Within HSE06@PBE, AlGaInP3 [Imm2] is found to have a computed band gap of 2.2 eV.

When unstrained SnMgN2 (alloy, Fm-3m) is measured, the band gap is 2.3 eV. Within PBEsol, SnMgN2 [P3m1] (on the lattice of MgGeN2) is found to have a computed band gap of 0.3 eV.

beta-Ge3N4 was studied in LDA (VWN), where its computed band gap equals 2.1 eV.

BiAg2Sb [P-6m2] was studied in r2SCAN, where its computed band gap equals 0.0 eV.

In the lab, SnPbO3 (Fd-3m) shows a band gap of 2.8 eV (powder, UV-vis diffuse reflectance). Within GW (G0W0 from PBE), SnPbO3 [P4mm] is found to have a computed band gap of 2.6 eV.

Measurements on unstrained SiC (phase not stated) find a band gap of 3.26 eV. 14H-SiC (+1.5% biaxial strain in the (10-10) plane) was studied in GFN1-xTB (tight binding), where its computed band gap equals 2.1 eV.

Experimentally, ZnSe (F-43m) has a band gap of 2.69 eV (direct). ZnSe was studied in HSE06@PBE, where its computed band gap equals 2.3 eV.

Within PBE0, BPO4 [P3121] (at 15 GPa) is found to have a computed band gap of 10.6 eV.

K4SnS4 [P-43m] (+0.75% biaxial strain in the (001) plane) was studied in PBE0@PBE, where its computed band gap equals 3.5 eV.

As measured, unstrained Ni3S2 (R32) has a band gap of 0 eV (a metal, no gap). Within PBE, Ni3S2 [R32] (+2.4% biaxial strain in the (11-20) plane) is found to have a computed band gap of 0.0 eV.

NiCo2Ge2Si [P3m1] was studied in PBEsol, where its computed band gap equals 0.0 eV.

Experiment gives GaP (P63mc) a band gap of 2.19 eV (nanostructure, film, 10 K, photoluminescence excitation). Within HSE06, wurtzite GaP [P63mc] (at 1.5 GPa) is found to have a computed band gap of 2.2 eV.

Experimentally, GaAs (F-43m) has a band gap of 1.42 eV (298 K, direct). zinc-blende GaAs [F-43m] was studied in GW (G0W0 from PBE), where its computed band gap equals 1.0 eV.

Within HSE03, ordered Ge1.5Si1.5N4 [P-6] is found to have a computed band gap of 4.3 eV.

Within RPBE, Ca3La3CdPb [R-3m] is found to have a computed band gap of 0.0 eV.

Sn2Au2Cu3Ag [Amm2] was studied in PBEsol, where its computed band gap equals 0.0 eV.

An ultrathin sheet of ordered Hf0.5Zr0.5SSe (-1% biaxial strain in its plane) was studied in HSE06@PBE, where its computed band gap equals 1.3 eV.

In the lab, MgZn3Te4 (alloy, F-43m) shows a band gap of 2.4 eV (UV-vis-NIR transmittance). MgZn3Te4 [I-42m] was studied in HSE06@PBE, where its computed band gap equals 2.3 eV.

In the lab, In2CdTe4 (I-4) shows a band gap of 1.26 eV. defect chalcopyrite In2CdTe4 [I-4] was studied in HSE06@PBE, where its computed band gap equals 1.4 eV.

Within r2SCAN+D3(BJ)-ATM, vacancy-ordered double perovskite SnCs2I6 is found to have a computed band gap of 0.4 eV.

PdPtSe2S2 [P21/c] (+1.6% biaxial strain in the (001) plane) was studied in HSE06, where its computed band gap equals 1.2 eV.

Within LDA, ordered MgGe0.5Si0.5N2 [Pc] is found to have a computed band gap of 3.6 eV.

Within HSE06@PBE, PdSr4O6 [R-3c] (on the lattice of Ca4PdO6) is found to have a computed band gap of 3.4 eV.

Within PBE0@PBE, Be2CaCS [P3m1] is found to have a computed band gap of 2.8 eV.

Within PBEsol, Al6AgCo3Ni2 [P-3m1] is found to have a computed band gap of 0.0 eV.

Experiment gives InP (P63mc) a band gap of 1.42 eV (nanostructure, 300 K, photoluminescence). wurtzite InP [P63mc] (at 1.5 GPa) was studied in HSE06@PBE, where its computed band gap equals 1.3 eV.

La4Se3 [R-3m] was studied in PBEsol, where its computed band gap equals 0.0 eV.

Ga3P2As [I-4m2] was studied in PBE+D4, where its computed band gap equals 1.2 eV.

Within r2SCAN, Si6CGe5 [P3m1] (+3% biaxial strain in the (0001) plane) is found to have a computed band gap of 0.0 eV.

In experiments on InLiO2 (I41/amd), the optical gap is 4.0 eV (from a Tauc plot, at an unstated temperature, by diffuse reflectance, on a powder). InLiO2 [P4/nmm] was studied in GW (G0W0 from PBEsol), where its computed band gap equals 2.6 eV.

In the lab, Ta2O5 (phase not stated) shows a band gap of 4.2 eV (300 K). Ta2O5 [Cmmm] was studied in HSE06@PBE, where its computed band gap equals 4.0 eV.

Within WC, VTiLa2O6 [Fm-3m] is found to have a computed band gap of 0.0 eV.